Simulation summary

Calculations on Zn2GeVAs4 (I-42m) with PBEsol+SOC (remark: not the ground state) yield an electronic DOS in a window of about ±0.2 eV centered on the Fermi energy of 0.255 states/eV per atom, a maximum local spin moment of 1.090 μ_B and a maximum absolute site-resolved orbital moment m_orb of 0.016 μ_B.
Calculations on Sc2FeVO6 (R3) (-1.6% biaxial strain in the (0001) plane) with PET-OMat-S (machine-learned potential) yield an atomic volume of 11.1 Å³/atom.
Calculations on tetragonal FeAlGe (I4mm, no. 107) with PBEsol yield a bulk modulus of 153 GPa.
Calculations on rhombohedral Mg2AlTaO6 (R3, no. 146) with MACE-MPA-0 (machine-learned potential) yield an E_f of -3.01 eV/atom.
With rigid-ion Morse (force field), we obtain for ilmenite-type ZnSnO3 (R-3, no. 148) (-0.5% uniaxial strain along [0001]) a strain-induced change in total energy of 0.176 meV per atom and an applied uniaxial stress (σ > 0 for tension) of -1.009 GPa.
Calculations on pyrochlore In2Si2O7 (+1% biaxial strain in the (001) plane) with GAM yield an atomic volume of 10.0 Å³/atom. In experiments on unstrained In2Si2O7 (C2/m), the volume is 11.89 Å³/atom (300 K, diffraction).
With PBEsol, we obtain for tetragonal ordered W0.5Mo0.5Co (P4/mmm, no. 123) (remark: without LO-TO splitting) a highest-frequency Γ mode without LO–TO splitting of 267 1/cm.
With AM05, we obtain for orthorhombic NbCo5 (Cmmm, no. 65) (spins ferromagnetic) an electronic DOS in a window of about ±0.4 eV centered on the Fermi energy of 1.215 states/eV per atom, a spin polarization near the Fermi level of -27.50 % and a maximum local spin moment of 1.137 μ_B.
Calculations on TaNiSi (Pnma) with PET-OMat-S (machine-learned potential) yield an E_f of -0.69 eV/atom.
Calculations on tetragonal Pt3Ag5 (P4/mmm, no. 123) with PET-MAD-S 1.6 (machine-learned potential) (remark: without LO-TO splitting) yield a highest-frequency Γ mode without LO–TO splitting of 170 1/cm.
With HSE06, we obtain for LaTaN2O (Fmmm) (-3% uniaxial strain along [100]) (remark: doubtful) a me* of 0.29 m_e.
With r²SCAN, we obtain for YbB12 (Fm-3m) (on the lattice of PuB12) a theoretical energy band gap of 0.00 eV. When unstrained YbB12 (cubic UB12-type, Fm-3m) is measured, the band gap is 0.01 eV (high-resolution photoemission spectroscopy).